First-principles data

Compound	Space group	System	Functional	Average volume per atom [Å3/atom]	experiment
Ga2AlSb3	Pm	-1% uniaxial strain along [001]	PET-OMat-S (machine-learned potential)	29.9	-
SnGe9	R3m	-	PBE	25.4	-
CuSiO3	Pmn21	-	SevenNet-l3i5 (machine-learned potential)	13.7	CuSiO3 (R-3): volume = 15.50 Å³/atom (diffraction)
LiNaB2Br8	Amm2	-	PET-MAD-S 1.6 (machine-learned potential)	32.2	-
MgGeO3	I4/mcm	pressure: 10 GPa	rigid-ion Morse (force field)	9.4	MgGeO3 (C2/c) at ambient pressure: volume = 10.88 Å³/atom (293 K, diffraction)
LiMnVF6	P42nm	-1.5% biaxial strain in the (110) plane	PBEsol	11.2	unstrained LiMnVF6 (P42nm): volume = 11.72 Å³/atom (293 K, diffraction)
LuSbPNF2	Pm	-	PBE	18.3	-
Mg4ZrTiO8	C2/m	+4.5% uniaxial strain along [001]	rigid-ion Morse (force field)	11.7	-
AlGa2As3	I-4m2	-	GFN1-xTB (tight binding)	23.2	-
cubic ZrO2	-	pressure: 6 GPa	PET-OMat-S (machine-learned potential)	10.9	ZrO2 (Fm-3m) at ambient pressure: volume = 11.34 Å³/atom (diffraction)
CaSnZr2O6	P4/mmm	-	PBE	14.3	-
Nb2VTaO10	Cm	-	r2SCAN	13.3	-
Ta2YLaO8	P2	biaxially strained by +2% in the (010) plane	PBEsol	13.1	-
AgK5Se3	P-62m	-	PBE+D3	35.6	-
VNb4C2N3	P-6m2	-	rSCAN	10.8	-
double perovskite InAgCs2Br6	Fm-3m	pressure: 4.5 GPa	PET-MAD-S 1.6 (machine-learned potential)	29.8	-
SnCsBrI2 perovskite	P4/mmm	biaxially strained by -1.5% in the (001) plane	PET-OMAD-S (machine-learned potential)	42.0	-
NiCoHfSi2	I-4m2	biaxially strained by +1.2% in the (001) plane	PET-OMat-S (machine-learned potential)	13.6	-
RuAl2Co	Fm-3m	at 10 GPa	PBEsol	11.7	-
BaFeBO4	Cccm	-	PBE+U	17.1	-
CdGeSTe	R3m	-	PET-OMat-S (machine-learned potential)	25.3	-
ZnTe	F-43m	biaxially strained by +2% in the (001) plane	PBE	30.3	unstrained ZnTe (F-43m): volume = 28.22 Å³/atom (diffraction)
GeSi3	Cm	[100] axis strained uniaxially by +1.5%	PBEsol	21.0	-
Pd2GeSi	P21/m	-	PET-OMat-S (machine-learned potential)	15.9	-